Computed values

When a substitutional Al impurity at the Ge site in hexagonal germanium oxide (Al doping level: 16.7%) is calculated with DFT (LDA), the a-axis length is 4.937 Å, the lattice parameter c is 5.617 Å, the avg. dopant–NN distance (4 neighbors) is 1.751 Å and the volume change per atom is 0.683 %.
When InSbSeTe2 (Imm2) is calculated with DFT-PBEsol, the a-axis length is 4.261 Å, the lattice parameter b is 6.055 Å, the lattice parameter c is 22.04 Å, the density ρ is 6.668 g/cm3, the average nearest-neighbor distance is 2.963 Å and the average bond length from In to its 6 closest atoms is 3.026 Å.
When a substitutional Pt impurity at the Ni site in ThNi2 (Fd-3m) (1 out of 16) is calculated with DFT-r2SCAN, the a-axis length is 7.320 Å, the avg. dopant–NN distance (6 neighbors) is 2.639 Å and the volume change per atom is 1.548 %.
We ran PBE+D3(BJ) on WMoSSe3 (P3m1) and found that its a-axis length is 3.243 Å and its lattice parameter c is 12.57 Å.
We ran PBE+D3(BJ) on BiSb3S3Te3 (Cm) and found that its a-axis length is 14.80 Å, its lattice parameter b is 4.049 Å, its lattice parameter c is 9.201 Å, its density ρ is 6.361 g/cm3, its average nearest-neighbor distance is 2.698 Å and its β angle of the conventional unit cell is 94.27 °.
We ran DFT-PBEsol on an ultrathin sheet of BiSbSeS2 and found that its a-axis length is 3.969 Å, its average nearest-neighbor distance is 2.747 Å, its height difference Δz between the highest and lowest atoms is 6.706 Å and its average bond length from S to its 3 closest atoms is 2.692 Å.
When a substitutional Ni impurity at the Cu site in delafossite LaCuO2 (R-3m) (1 out of 8) is calculated with DFT-PBEsol, the a-axis length is 3.824 Å, the lattice parameter c is 16.74 Å, the avg. dopant–NN distance (2 neighbors) is 1.760 Å and the volume change per atom is -0.102 %.
We ran DFT-PBEsol on Al substituting for Si (8-fold site) in Pt3PdGe2Si2 (Pm) (1 in 8) and found that its a-axis length is 5.689 Å, its lattice parameter b is 3.603 Å, its lattice parameter c is 6.043 Å, its avg. dopant–NN distance (8 neighbors) is 2.646 Å and its volume change per atom is 0.070 %.
When a substitutional Ge impurity at the P site (site 2 of 5) in In7N2P5 (Cm) (Ge doping level: 20%) is calculated with DFT-PBE (remark: doubtful: the k-mesh, or the interpolation on it, may be too coarse), the a-axis length is 13.45 Å, the lattice parameter b is 3.963 Å, the lattice parameter c is 12.36 Å, the avg. dopant–NN distance (4 neighbors) is 2.695 Å and the volume change per atom is 2.056 %.
As measured, unstrained CaPd5 (P6/mmm) has a = 5.147, c = 4.224 Å (diffraction). We ran DFT-PBEsol on CaPd5 (P6/mmm) (+1.6% biaxial strain in the (0001) plane) and found that its a-axis length is 5.341 Å and its lattice parameter c is 4.338 Å.
When a substitutional As impurity at the Ge site (next to 3 Ge and 1 Si) in Si3Ge2Sn (P3m1) (1 out of 8) is calculated with DFT-PBEsol, the a-axis length is 4.060 Å, the lattice parameter c is 9.785 Å, the avg. dopant–NN distance (4 neighbors) is 2.498 Å and the volume change per atom is 0.219 %.
We ran DFT-PBE on a substitutional Sn impurity at the In site in indium(III) phosphide (Sn doping level: 3.7%) and found that its a-axis length is 5.972 Å, its avg. dopant–NN distance (4 neighbors) is 2.600 Å and its volume change per atom is 0.664 %.
We ran PBE+D3(BJ) on a substitutional Bi impurity at the Se site in 2H-tungsten diselenide (1 out of 16) and found that its a-axis length is 3.281 Å, its lattice parameter c is 13.00 Å, its avg. dopant–NN distance (3 neighbors) is 2.863 Å and its volume change per atom is 1.990 %.
When a substitutional Mn impurity at the Ni site in NiCu3 (Fm-3m) (1 out of 8) is calculated with DFT-PBE, the a-axis length is 5.734 Å, the avg. dopant–NN distance (8 neighbors) is 2.518 Å and the volume change per atom is 1.040 %.
We ran DFT-r2SCAN on Au substituting for Co (site 2 of 2) in NbMoCo6 (P-6m2) (1 in 18) and found that its a-axis length is 5.124 Å, its lattice parameter c is 4.187 Å and its avg. dopant–NN distance (12 neighbors) is 2.625 Å.
When a substitutional Ti impurity at the Sc site in Sc2AlN3 (Immm) (1 out of 10) is calculated with DFT-PBE, the a-axis length is 3.068 Å, the lattice parameter b is 4.438 Å, the lattice parameter c is 9.198 Å, the avg. dopant–NN distance (6 neighbors) is 2.146 Å and the volume change per atom is -1.575 %.
When a substitutional Zn impurity at the Li site in Na2LiSbO4 (P-6m2) ((0001) biaxial strain ε∥ = -1% (ordered-cell indexing), 1 of 4 sublattice sites) is calculated with DFT-PBEsol, the a-axis length is 3.566 Å, the lattice parameter c is 9.514 Å, the avg. dopant–NN distance (3 neighbors) is 1.970 Å and the volume change per atom is 2.143 %.
We ran DFT-PBEsol on Cl substituting for S in Cd2SSe (P3m1) (11.1% Cl) and found that its a-axis length is 4.245 Å, its lattice parameter c is 6.916 Å, its avg. dopant–NN distance (4 neighbors) is 2.795 Å and its volume change per atom is 1.877 %.
When Ru2CoCuAl2 (Cmmm) is calculated with DFT-PBE, the a-axis length is 4.101 Å, the lattice parameter b is 12.46 Å, the lattice parameter c is 3.030 Å, the density ρ is 8.118 g/cm3, the average nearest-neighbor distance is 2.535 Å and the minimum nearest-neighbour distance is 2.533 Å.
We ran DFT-r2SCAN on a substitutional Sn impurity at the Ga site in Cu2InGaO4 (Pmma) (1 out of 4) and found that its a-axis length is 11.56 Å, its lattice parameter b is 3.174 Å, its lattice parameter c is 5.552 Å, its avg. dopant–NN distance (6 neighbors) is 2.108 Å and its volume change per atom is 3.713 %.
When a substitutional Si impurity at the P site in In2AlPAs2 (Cm) (Si doping level: 25%) is calculated with DFT-PBE, the a-axis length is 13.98 Å, the lattice parameter b is 4.219 Å, the lattice parameter c is 5.935 Å, the avg. dopant–NN distance (4 neighbors) is 2.548 Å and the volume change per atom is 0.750 %.
When Na2Cd3S4 (P-43m) is calculated with DFT-PBEsol, the a-axis length is 6.052 Å.
Experimentally, SrZn2Sb2 (P-3m1) has a = 4.5, c = 7.716 Å (diffraction). When SrZn2Sb2 (P-3m1) is calculated with DFT-PBEsol, the a-axis length is 4.482 Å, the lattice parameter c is 7.606 Å, the density ρ is 5.796 g/cm3, the average nearest-neighbor distance is 2.810 Å and the minimum nearest-neighbour distance is 2.687 Å.
When a substitutional Co impurity at the Ir site in IrAgSi2 (Pmn21) (Co doping level: 25%) is calculated with DFT-PBEsol, the a-axis length is 3.526 Å, the lattice parameter b is 5.549 Å, the lattice parameter c is 6.040 Å, the avg. dopant–NN distance (10 neighbors) is 2.602 Å and the volume change per atom is -2.255 %.
When HfZrTiN3 (P3m1) is calculated with DFT-PBEsol, the a-axis length is 3.137 Å and the lattice parameter c is 7.640 Å.
As measured, NiGe (Pnma) has a = 5.4, b = 3.45, c = 5.85 Å (powder, X-ray diffraction, on the paper's own axes). When orthorhombic nickel germanide (Pnma) is calculated with DFT-PBEsol, the a-axis length is 5.327 Å, the lattice parameter b is 3.430 Å, the lattice parameter c is 5.745 Å, the density ρ is 8.309 g/cm3, the average nearest-neighbor distance is 2.325 Å and the minimum nearest-neighbour distance is 2.325 Å.
We ran DFT-PBEsol on TaNb2CN2 (Immm) and found that its a-axis length is 3.118 Å, its lattice parameter b is 4.398 Å, its lattice parameter c is 9.350 Å, its density ρ is 10.54 g/cm3, its average nearest-neighbor distance is 2.179 Å and its minimum nearest-neighbour distance is 2.167 Å.
We ran DFT-PBEsol on Si at a substitutional site (site 1 of 2) in R8 germanium (R-3) (1 out of 32) and found that its a-axis length is 9.840 Å, its lattice parameter c is 5.862 Å, its avg. dopant–NN distance (4 neighbors) is 2.442 Å and its volume change per atom is -0.501 %.
We ran DFT-PBEsol on a substitutional Ge impurity at the Ga site in In3AlGa2P3As3 (Cm) (1 out of 8) and found that its a-axis length is 7.060 Å, its lattice parameter b is 12.28 Å, its lattice parameter c is 7.091 Å, its avg. dopant–NN distance (4 neighbors) is 2.498 Å and its volume change per atom is 0.631 %.
We ran DFT-PBE on a substitutional F impurity at the C site in TaNbC (C2/m) (biaxial ε∥ = +1.5% on (11-20), doping level 1/8) and found that its a-axis length is 5.505 Å, its lattice parameter b is 3.104 Å, its lattice parameter c is 10.09 Å, its avg. dopant–NN distance (6 neighbors) is 2.341 Å and its volume change per atom is 0.013 %.
We ran DFT-r2SCAN on a substitutional Ga impurity at the Si site (site 2 of 4) in Zr2TiPdSi4 (Pm) (Ga doping level: 25%) (remark: doubtful) and found that its a-axis length is 5.076 Å and its lattice parameter c is 7.105 Å.
When Ni8GeSi3 (Pm) is calculated with DFT-PBEsol, the a-axis length is 4.956 Å, the lattice parameter b is 3.720 Å and the lattice parameter c is 7.050 Å.